Simulation summary

DFT (PBEsol) run on (001) orthorhombic Cr₃Co surface in #63, film thickness 6.0 Å (remark: doubtful) finished: computed bandgap energy = 0.00 eV
HSE03 run on (100) orthorhombic SrZnO₂ surface in #62, film thickness 8.7 Å (remark: doubtful: the cells may differ in a second way, such as a distortion that only some of them made, so their differences needn't come from the stated change) finished: computed bandgap energy = 2.43 eV; vs measured: SrZnO2 (Pnma): band gap = 3.95 eV (nanostructure, optical absorption edge)
hybrid DFT (HSE06) run on monoclinic MgCdZn₂Se₄ in #8 finished: computed bandgap energy = 1.99 eV
hybrid DFT (HSE06) run on Ta2Au in Fmmm, (010) surface, 10.6 Å film finished: computed bandgap energy = 0.00 eV
hybrid DFT (HSE06) run on orthorhombic PdPt₃Cu₂Al₂ in #42 finished: computed bandgap energy = 0.00 eV
DFT (PBEsol) run on (112̄0) hexagonal ZrAuGa surface in #187, film thickness 8.7 Å finished: computed bandgap energy = 0.00 eV
DFT (r2SCAN) run on Ca₃La₄, slab cut parallel to the (101) plane, roughly 11 Å in thickness, a {771} face of the cubic parent, outermost calcium substituted with lithium finished: computed bandgap energy = 0.00 eV
hybrid DFT (HSE06) run on cubic PtSbAs in #198 finished: computed bandgap energy = 0.33 eV
hybrid DFT (HSE06) run on Au3In3BiSb2 in P3m1, (11-20) surface, 4.6 Å film finished: computed bandgap energy = 0.00 eV
EV93 run on tetragonal PdZnIn₄ in #123 finished: computed bandgap energy = 0.00 eV
GW (G₀W₀@r2SCAN) run on monoclinic In₃Ga₄AlAs₈ in #6 finished: computed bandgap energy = 0.73 eV
hybrid DFT (HSE06) run on (110) cubic ScIrCoSn surface in #216, film thickness 4.4 Å finished: computed bandgap energy = 0.00 eV
vdW-DF-cx run on monoclinic Hf₅SSe₈Te in #8 finished: computed bandgap energy = 0.34 eV
mBEEF run on orthorhombic Zr₂Ir₂SiGe in #31 finished: computed bandgap energy = 0.00 eV
hybrid DFT (HSE06) run on (100) tetragonal Ir₃RhIn₄ surface in #139, film thickness 4.6 Å finished: computed bandgap energy = 0.00 eV
DFT (r2SCAN) run on monoclinic Sc₂Au₂Zn₃ in #12 finished: computed bandgap energy = 0.00 eV